Computed values

Within MACE-MPA-0 (machine-learned potential), Na5NiSO2 (P4/mmm) (-2% biaxial strain in the (100) plane) is found to have a volume of 19 Å³/atom. In the lab, unstrained Na5NiSO2 (P4/mmm) shows a volume of 18.99 Å³/atom (diffraction).
Co2PdSi6 (P-3m1, No. 164) was studied in DFT (PBE) (remark: doubtful: it includes the strain energy of another functional's geometry), where its formation energy equals -0.4 eV/atom.